DFT results

Crystal  Space group  Case  Functional  Remark  Result  experimental value
Co2RhTi  No. 139  P = 4.5 GPa  r2SCAN  -  average DOS within approximately ±0.2 eV of the Fermi level 1.031 states/eV per atom; ⟨v_F⟩ 2.430 10⁵ m/s  -
PbSi7C2Ge6  No. 44  +1.6% axial strain in the [001] direction  LDA  -  average volume per atom 18.2 A^3/atom  -
CuBTe2  No. 122  -  HSE06  -  theoretical band gap 1.78 eV  -
HgAg2SiS4  No. 121  -  HISS  -  theoretical band gap 2.01 eV  -
RuLi2Br6  No. 148  -  rVV10  -  c44 7.69 GPa; largest local spin magnetic moment μ_spin 1.331 μ_B; Poisson's ratio (Voigt–Reuss–Hill average) 0.282  -
CoPt3Fe2  No. 12  -  EAM (force field)  -  lowest optical phonon frequency at Γ (imaginary shown as negative) 76.37 cm^-1  -
ζ′-SnAu5  -  +0.75% axial strain in the [0001] direction  PBEsol  -  lowest optical phonon frequency at Γ (imaginary shown as negative) 39.84 cm^-1  -
Ni2AuSr2  No. 71  -  PBEsol  -  ρ(300 K) 19.6 μΩ·cm  -
AgCuBr2Cl2  No. 5  -  rVV10  not the ground state  average DOS within approximately ±0.4 eV of the Fermi level 0.566 states/eV per atom; spin polarization near E_F 5.48 %; largest normal-mode wavenumber at the simulation cell's Brillouin-zone center 276.9 cm^-1; largest local spin magnetic moment μ_spin 0.460 μ_B; enthalpy of mixing ΔH_mix from the P2/m end members AgBrCl and CuBrCl -3.112 meV/atom  -
Hg2SSe  No. 160  same cell size and shape as Cd2SSe  LDA  -  theoretical band gap 0.00 eV  -
CsRb2KH4  P4/mmm  -1.5% biaxial strain in the (001) plane  PET-OMat-S (machine-learned potential)  without LO-TO splitting  highest optical phonon frequency at Γ 631 cm^-1  -
AlNi2W  No. 123  -  r2SCAN  -  average DOS within approximately ±0.2 eV of the Fermi level 0.870 states/eV per atom; ⟨v_F⟩ 3.598 10⁵ m/s; direction-averaged ω_p 5.927 eV; Drude plasma frequency for light polarized in the basal plane 6.394 eV; c-axis unscreened plasma energy 4.861 eV; direction-averaged resistivity scaling figure of merit (ρ_0λ) 6.665 10⁻¹⁶ Ω m²  -
Na2K2SeTe  No. 99  -  PBEsol+SOC  -  enthalpy of formation -1.02 eV per atom  -
TiHfBS  No. 186  -  HSE06  -  theoretical band gap 0.00 eV  -
LiSiNO  No. 160  -  PBEsol on HSE06 bands+SOC  doubtful: the result may have an error that comes from the set-up or the analysis  directionally averaged electron mobility at room temperature 160.2 cm²/Vs; ab-plane electron mobility μ_e at room temperature 187.1 cm²/Vs; mobility of electrons parallel to the c axis at room temperature 106.4 cm²/Vs  -
VMnIrNi  Pmmm  -  r2SCAN  doubtful  average DOS within approximately ±0.2 eV of the Fermi level 0.778 states/eV per atom; ⟨v_F⟩ 3.237 10⁵ m/s; spin polarization near E_F -39.97 %; largest local spin magnetic moment μ_spin 3.414 μ_B  -
Sc2InN3  Immm  +1.6% biaxial strain in the (010) plane  r2SCAN  -  average volume per atom 12.1 A^3/atom  -
LiSrZnF6  P312  -  vdW-DF-cx  doubtful: a missing or small moment may come from starting with too little spin, or none  average DOS within approximately ±0.2 eV of the Fermi level 1.057 states/eV per atom  -
CdBe3Se2Te2  No. 42  -  r2SCAN  -  electron effective mass m* 0.34 m_e  -
RhSbS  No. 198  -  PBEsol  without LO-TO splitting  highest optical phonon frequency at Γ 341 cm^-1  -
Ga2InAlAs3Sb  No. 38  biaxially strained by +4.5% in the (001) plane  LDA  -  average volume per atom 26.0 A^3/atom  -
Au3Mg  No. 139  -  EAM (force field)  -  average volume per atom 17.6 A^3/atom  Au3Mg (Cmcm): volume 16.92 Å³/atom (diffraction)
V2TiBaO8  No. 12  -  Hartree-Fock  -  theoretical band gap 12.68 eV  -
Al3Rh4W  No. 123  -  PET-OMat-S (machine-learned potential)  -  bulk modulus K 216 GPa  -
SnZnMgO4  No. 74  -  PBEsol  -  Hill shear modulus 70.69 GPa; Young's modulus (Voigt–Reuss–Hill average) 182.8 GPa; Poisson's ratio (Voigt–Reuss–Hill average) 0.293; polycrystalline longitudinal sound velocity 6.552 km s⁻¹; transverse sound velocity v_t of the polycrystalline aggregate 3.546 km s⁻¹  -
ZrHf5C  No. 8  -  r2SCAN  -  average DOS within approximately ±0.4 eV of the Fermi level 0.729 states/eV per atom; largest normal-mode wavenumber at the simulation cell's Brillouin-zone center 557.2 cm^-1; enthalpy of mixing ΔH_mix from the P-31m end members Hf6C and Zr6C 1.671 meV/atom  -
MgBr2  No. 166  -  rVV10  -  average volume per atom 27.0 A^3/atom  -
MgAlGaSnAs4  I-4  -  PBEsol  -  polycrystalline longitudinal sound velocity 4.694 km s⁻¹; transverse sound velocity v_t of the polycrystalline aggregate 2.544 km s⁻¹; Debye characteristic temperature from elastic data 289.0 K  -
InSeS  No. 14  -  PBEsol  -  theoretical band gap 1.17 eV  -
Ta2AlCo5  C222  +2.4% uniaxial strain along [100]  r2SCAN  -  cell length a 5.276 angstrom; lattice constant b 7.419 angstrom; cell parameter along the c axis 5.223 angstrom; density 11.11 g/cc; mean NN distance 2.525 angstrom; smallest first-neighbour distance of aluminum 2.537 angstrom  -
SrNaAs  No. 216  -  PET-OMAD-S (machine-learned potential)  -  Hill shear modulus 16.07 GPa; Young's modulus (Voigt–Reuss–Hill average) 40.87 GPa; c11 56.81 GPa; c12 16.24 GPa; c44 13.75 GPa; Poisson's ratio (Voigt–Reuss–Hill average) 0.271  -
SnGe  No. 36  -  r2SCAN  -  density 5.667 g/cc; mean NN distance 2.718 angstrom; cell length a 3.212 angstrom; cell parameter along the c axis 8.669 angstrom; mean bond length between the Sn site and its 4 nearest neighbours 2.792 angstrom  -